Computed values

Experiment gives NaNbO2 (P63/mmc) a volume of 11.01 Å³/atom (diffraction). When NaNbO2 (P6_3/mmc) is calculated with r2SCAN meta-GGA, the volume is 10.9 Å³/atom. When GeTa2C2Sn (P3m1) (+1% (0001) biaxial strain) is calculated with DFT-LDA, the volume is 16.6 Å³/atom. We ran PET-OMAD-S (machine-learned potential) on MoRh (R-3m) (-1% (0001) biaxial strain) and found that its volume is 14.1 Å³/atom. In experiments on unstrained AgCrSe2 (R3m), the volume is 20.66 Å³/atom (4 K, diffraction). We ran DFT (PBE) on AgCrSe2 (R3m) (-0.5% (0001) biaxial strain) and found that its volume is 21.3 Å³/atom.